DFT results

r²SCAN predicts that Pb5C2Ge2Sn [R3m, #160] (remark: without LO-TO splitting) has a highest optical phonon frequency at Γ of 507 cm^-1.
PET-MAD-S 1.6+D3(BJ) (machine-learned potential) gives plattnerite (PbO2) (+1.5% (110) biaxial strain, out-of-plane dimension fixed) (remark: without LO-TO splitting) a highest optical phonon frequency at Γ of 617 cm^-1. Experimentally, unstrained PbO2 (P42/mnm) has a highest zone-centre phonon of 653 cm⁻¹ (Raman).
PBEsol gives ordered TiS1.75Te0.25 [R3m, #160] (remark: without LO-TO splitting) a highest optical phonon frequency at Γ of 372 cm^-1.
HSE06 predicts that PdAlSb [F-43m] (remark: without LO-TO splitting) has a highest optical phonon frequency at Γ of 196 cm^-1.
r²SCAN gives VMoF6 [R-3, #148] (+1.5% [11-20] uniaxial strain) (remark: without LO-TO splitting) a highest optical phonon frequency at Γ of 529 cm^-1.
r²SCAN predicts that A15 V3Ir [Pm-3n, #223] (shear strain of +2.25% between the [001] and [110] directions) (remark: without LO-TO splitting) has a highest optical phonon frequency at Γ of 344 cm^-1.
PET-OMAD-S (machine-learned potential) gives KRhO2 [P63/mmc, #194] (remark: without LO-TO splitting) a highest optical phonon frequency at Γ of 526 cm^-1.
PET-OMAD-S (machine-learned potential) predicts that Sc3GaAl3Ge2 [P-62m] (remark: without LO-TO splitting) has a highest optical phonon frequency at Γ of 304 cm^-1.
r2SCAN+rVV10 gives 2H-WSe2 ((0001)-plane biaxial strain: +4.5%) (remark: without LO-TO splitting) a highest optical phonon frequency at Γ of 294 cm^-1. When unstrained WSe2 (P63/mmc) is measured, the highest zone-centre phonon is 310 cm⁻¹ (resonant Raman scattering).
PET-OMat-S (machine-learned potential) predicts that Al2SnTe [I-42d, #122] (remark: without LO-TO splitting) has a highest optical phonon frequency at Γ of 326 cm^-1.
PBEsol gives KScS2 [R-3m, #166] (remark: without LO-TO splitting) a highest optical phonon frequency at Γ of 331 cm^-1.
LDA predicts that Ag3Co [I4/mmm] (remark: not the ground state; doubtful: differences from other cells or methods may come from unequal k-meshes, smearings or other settings; without LO-TO splitting) has a highest optical phonon frequency at Γ of 235 cm^-1.